First-principles data

La₄Rh₃ (space group I4̄3d), +1% biaxial strain in the (110) plane by DFT (r2SCAN) → density 7.845 g/cm³, mean distance to the nearest neighbour 2.834 Å, shortest distance from La to its first shell of neighbours 2.829 Å, longest distance from La to its first shell of neighbours 2.865 Å, strain normal to the (110) plane -1.137 %
Sb2Se3 (space group C2/m) by r2SCAN+D3(BJ) → density 5.707 g/cm³, mean distance to the nearest neighbour 2.625 Å, lattice constant a 14.65 Å, lattice constant b 3.954 Å, lattice constant c 9.712 Å, β of the conventional cell 96.16 ° [experimental value: Sb2Se3 (orthorhombic, Pnma): density = 5.81 g/cm³]
Ga₂AlN₃ (space group C2/c) by DFT (PBEsol) → density 6.375 g/cm³, mean distance to the nearest neighbour 2.060 Å, lattice constant a 5.108 Å, lattice constant b 8.837 Å, lattice constant c 5.107 Å, β of the conventional cell 109.6 °
Sc₂O₃ (space group C2/m) by DFT (PBEsol) → density 3.862 g/cm³, mean distance to the nearest neighbour 2.024 Å, lattice constant a 11.78 Å, lattice constant b 3.137 Å, lattice constant c 6.720 Å, β of the conventional cell 107.3 ° [experimental value: Sc2O3 (body-centred cubic, Ia-3): density = 3.864 g/cm³]
La₂FeGaO₆ (space group R3̄) by DFT (PBE) (remark: not the ground state) → density 6.727 g/cm³, mean distance to the nearest neighbour 2.087 Å, lattice constant a 5.625 Å, lattice constant c 13.50 Å, mean distance from the Ga site to its 6 nearest neighbours 2.005 Å
VRuSi (space group F4̄3m) by DFT (PBE) → density 6.388 g/cm³, mean distance to the nearest neighbour 2.477 Å, lattice constant a 5.721 Å, mean distance from the Ru site to its 8 nearest neighbours 2.477 Å
ordered ReS₁.₅Se₀.₅ (space group Pm) by PBE+D3(BJ) → density 8.516 g/cm³, mean distance to the nearest neighbour 2.409 Å, lattice constant a 5.750 Å, lattice constant b 3.045 Å, lattice constant c 6.368 Å, β of the conventional cell 106.8 °
W₃Ag (space group Cmmm) by DFT (PBEsol) → density 17.20 g/cm³, mean distance to the nearest neighbour 2.710 Å, lattice constant a 3.184 Å, lattice constant b 4.387 Å, lattice constant c 9.116 Å, mean distance from the Ag site to its 8 nearest neighbours 2.776 Å
NiCu₆Al (space group R3̄m) by DFT (LDA) → density 8.680 g/cm³, mean distance to the nearest neighbour 2.414 Å, lattice constant a 3.976 Å, lattice constant c 19.58 Å, mean distance from the Ni site to its 14 nearest neighbours 2.588 Å
ordered Mg₀.₅Cd₀.₅S (space group R3̄m) by DFT (PBEsol) → density 4.476 g/cm³, mean distance to the nearest neighbour 2.631 Å, lattice constant a 3.751 Å, lattice constant c 18.34 Å, mean distance from the Mg site to its 6 nearest neighbours 2.610 Å
Ta₂Se₅ (space group I4/mmm) by DFT (PBE) → density 4.491 g/cm³, mean distance to the nearest neighbour 2.453 Å, lattice constant a 6.845 Å, lattice constant c 11.95 Å, mean distance from the Se site to its 2 nearest neighbours 2.472 Å
NbMoN₂Br₂ (space group P6̄m2) by PBE+D3(BJ) → density 6.727 g/cm³, mean distance to the nearest neighbour 2.370 Å, lattice constant a 3.143 Å, lattice constant c 10.87 Å, mean distance from the Br site to its 3 nearest neighbours 2.622 Å
La₂FeScO₆ (space group P4/mmm) by DFT (PBEsol) → density 6.594 g/cm³, mean distance to the nearest neighbour 2.076 Å, lattice constant a 3.929 Å, lattice constant c 7.743 Å, mean distance from the Sc site to its 6 nearest neighbours 1.987 Å
Pt3Se4Te2 (space group P-3m1), P-3m1 order with 33% unlike pairs by PBE+D3(BJ) → density 10.12 g/cm³, mean distance to the nearest neighbour 2.589 Å, lattice constant a 3.873 Å, lattice constant c 14.60 Å
W₃PtS₅Se₃ (space group P3m1) by r2SCAN+D3(BJ) → density 8.287 g/cm³, mean distance to the nearest neighbour 2.442 Å, lattice constant a 3.243 Å, lattice constant c 25.16 Å, mean distance from the Pt site to its 6 nearest neighbours 2.486 Å
cubic Heusler Ni₂MnGa by DFT (PBEsol) → density 8.622 g/cm³, mean distance to the nearest neighbour 2.474 Å, lattice constant a 5.713 Å, mean distance from the Ga site to its 8 nearest neighbours 2.474 Å [experimental value: density = 8.1 g/cm³ (cubic austenite, single crystal, composition close to stoichiometric), a = 5.825 Å (cubic L2_1 Heusler austenite, powder, neutron diffraction)]
Hf3ZrO8 (space group Amm2) by DFT (r2SCAN) → density 9.472 g/cm³, mean distance to the nearest neighbour 2.055 Å, lattice constant a 3.572 Å, lattice constant b 7.141 Å, lattice constant c 10.37 Å, mean distance from the Zr site to its 4 nearest neighbours 2.070 Å
Sn₂Si₅ (space group R3m) by DFT (PBEsol) → density 3.793 g/cm³, mean distance to the nearest neighbour 2.429 Å, lattice constant a 4.033 Å, lattice constant c 70.45 Å, mean distance from the Sn site to its 4 nearest neighbours 2.609 Å
CdS (space group Cmcm) by rev-vdW-DF2 → density 5.477 g/cm³, mean distance to the nearest neighbour 2.677 Å, lattice constant a 3.744 Å, lattice constant b 12.26 Å, lattice constant c 3.817 Å, mean distance from the Cd site to its 5 nearest neighbours 2.684 Å [experimental value: CdS (wurtzite, zincblende): density = 4.82 g/cm³ (300 K)]
cubic spinel ZnGa₂O₄ by DFT (LDA) → density 6.321 g/cm³, mean distance to the nearest neighbour 1.958 Å, lattice constant a 8.267 Å, mean distance from the Ga site to its 6 nearest neighbours 1.979 Å [experimental value: density = 6.1544 g/cm³, a = 8.32 Å (spinel)]
ZrPtSi (space group Pnma) by DFT (PBE) → density 10.52 g/cm³, mean distance to the nearest neighbour 2.589 Å, lattice constant a 6.647 Å, lattice constant b 3.926 Å, lattice constant c 7.609 Å, mean distance from the Zr site to its 15 nearest neighbours 3.070 Å [experimental value: a = 6.597, b = 3.902, c = 7.539 Å (quoted from experiment, on the paper's own axes)]
cubic ScN, -2.4% uniaxial strain along [110] by DFT (PBEsol) → density 4.468 g/cm³, mean distance to the nearest neighbour 2.211 Å, shortest distance from N to its first shell of neighbours 2.211 Å, longest distance from N to its first shell of neighbours 2.242 Å, mean transverse strain 0.463 % [experimental value: unstrained ScN (cubic, Fm-3m): density = 4.21 g/cm³ (theoretical density)]
PbCdTe₂ (space group R3m) by DFT (LDA) → density 6.239 g/cm³, mean distance to the nearest neighbour 2.850 Å, lattice constant a 4.542 Å, lattice constant c 25.70 Å, mean distance from the Te site to its first shell of neighbours 2.889 Å
Ti2HfCN2 (space group C2/c) by DFT (PBEsol) → density 8.450 g/cm³, mean distance to the nearest neighbour 2.136 Å, lattice constant a 5.332 Å, lattice constant b 9.224 Å, lattice constant c 5.325 Å, β of the conventional cell 109.4 °